First-principles data

| Crystal | Symmetry | System | Method | Remark | Result |
|---|---|---|---|---|---|
| chalcopyrite SnBeP2 | - | substitutional Ge impurity at the P site | the study of a defect (r2SCAN, against HSE06's band edges) | - | defect's formation energy in mid-gap, under the growth that favours it 1.21 eV |
| SnGaSb | P-3m1, No. 164 | - | r2SCAN+rVV10 | - | density 5.57 g/cm³; energy above competing phases 70 meV/atom; cohesive energy 3.17 eV/atom; states at Fermi level 0.00 per eV per atom |
| Sc6FeSb2 | P-62m | pH: 7 | a Pourbaix diagram (r2SCAN, with tabulated energies of ions and oxides) | - | driving force to decompose in water at pH 7 and 1.23 V 7.25 eV per atom; share of its atoms other than O and H that dissolve or leave as gas at pH 7 and 1.23 V 0.00 %; volume of the solids with oxygen that it turns into at pH 7 and 1.23 V, over its own 1.4 |
| Hf48Mg15GeN16 | Fmm2, No. 42 | - | DFT-PBEsol | - | density 11.07 g/cm³; energy above competing phases 95 meV/atom; states at Fermi level 0.57 per eV per atom |
| ordered InSb0.5As0.5 | P-4m2, No. 115 | start: HSE06 | G0W0 from HSE06 with spin-orbit coupling | - | margin of the class by G0W0 0.09 eV; inversion energy by G0W0 (negative if inverted) 0.09 eV |
| La6CoO12 | R-3 | - | r2SCAN+rVV10 | - | volume 15.5 Å³ per atom |
| Zr8C4O3 | C2/m, No. 12 | - | DFT (r2SCAN) | - | volume 13.4 Å³ per atom |
| V8Y7PrO32 | I-4, No. 82 | - | DFT (r2SCAN) | - | volume 12.0 Å³ per atom |
| FeScGe | P-62m, No. 189 | - | DFT (r2SCAN) | - | shear modulus 73 GPa; Young's modulus 181 GPa |
| Nd2O4 | C2/m, No. 12 | - | hybrid DFT (HSE06) | 4f levels left out | calculated least direct gap 5.44 eV |
| strontium chromate | I41/a, No. 88 | - | derived from HSE06, and from the study of doping limits (r2SCAN, against HSE06's band edges) | - | span between the two doping limits 2.76 eV |
| CoMgSi2 | Cmcm, No. 63 | - | DFT (r2SCAN) | - | shear modulus 34 GPa; Young's modulus 93 GPa |
| CuGdBaSe3 | Cmcm, No. 63 | - | r2SCAN+rVV10 | - | net moment 0.00 μB per atom |
| SnBi2Te4 | R-3m, No. 166 | - | r2SCAN+rVV10 | - | energy of the cheapest swap of two unlike atoms 0.25 eV |
| CuHf2N | Cmcm, No. 63 | (001) slab | DFT-PBEsol | - | work function 3.75 eV |
| HfTiAl6 | P4/mmm | - | r2SCAN, from the Fermi surface | - | mean plasma frequency 4.45 eV |